DFT results

Compound	Symmetry	Theory	Remark	Result	experimental value
samarium(III) sulfide	No. 62	HSE06+D3	4f levels left out	computed minimum direct band gap 1.36 eV; computed band gap with SOC 1.29 eV	band gap 1.71 eV (orthorhombic)
ordered In<sub>0.5</sub>Al<sub>0.5</sub>N	No. 26	HSE	-	computed minimum direct band gap 2.51 eV	In0.5Al0.5N (alloy, wurtzite, P63mc): optical gap 2.56 eV (film, sputtered on sapphire, degenerate n-type 10^20-10^21 cm-3, Burstein-Moss shifted)
Sr<sub>3</sub>Lu<sub>4</sub>O<sub>9</sub> (strontium lutetium oxide)	No. 146	HSE	-	computed minimum direct band gap 4.74 eV	-
NaV<sub>3</sub>O<sub>7</sub> (sodium vanadium oxide)	No. 62	r2SCANh	-	computed minimum direct band gap 1.74 eV; D<sub>calc</sub> 3.48 g/cm3; signed distance to the hull of all other phases (positive above) 24 meV/atom	-
Ga<sub>3</sub>SiCN<sub>3</sub>	No. 31	HSE	-	computed minimum direct band gap 3.49 eV	-
ordered Mg<sub>0.8</sub>Hg<sub>0.2</sub>S	No. 87	HSE	-	computed minimum direct band gap 2.11 eV	-
zinc orthotellurate	No. 148	HSE	-	computed minimum direct band gap 3.57 eV; computed band gap with SOC 3.39 eV; D<sub>calc</sub> 6.18 g/cm3; signed distance to the hull of all other phases (positive above) 32 meV/atom	-
SnGeS<sub>3</sub>	No. 14	HSE06+D3	-	computed minimum direct band gap 2.33 eV; computed band gap with SOC 2.09 eV; D<sub>calc</sub> 4.11 g/cm3; signed distance to the hull of all other phases (positive above) 0 meV/atom	band gap 2.23 eV, density 3.879 g/cm³ (monoclinic, calculated from X-ray cell)
CaMn<sub>4</sub>O<sub>8</sub> (calcium manganese oxide)	No. 2	r2SCAN+U	-	computed minimum direct band gap 1.17 eV	-
La<sub>3</sub>AsS<sub>3</sub>	No. 198	r²SCAN	-	computed minimum direct band gap 1.39 eV	-
lithium niobate	No. 62	HSE	-	computed minimum direct band gap 3.85 eV; computed band gap with SOC 3.85 eV	LiNbO3 (R3c): smallest direct gap 4.3 eV (single crystal, 298 K, direct transition); LiNbO3 (trigonal, R3c): band gap 4.2 eV (single crystal)
Cs<sub>2</sub>MgBr<sub>4</sub> (cesium magnesium bromide)	No. 139	HSE	-	computed minimum direct band gap 5.13 eV	-